Crystal & Space group & Case & Method & Remark & Result & observed \\
\hline
(11-20) ordered Mg0.25Zn0.75Te surface & P3m1, No. 156 & 4.3 Å thick & GAM & - & theoretical energy band gap 2.64 eV & bulk Mg0.25Zn0.75Te (alloy, F-43m): band gap = 2.4 eV (UV-vis-NIR transmittance) \\
(110) AlMgPt2 surface & P4/mmm, No. 123 & 4.1 Å thick & DFT-HSE06 & doubtful: it includes the strain energy of another functional's geometry & γ_surf 1.62 J/m^2 & - \\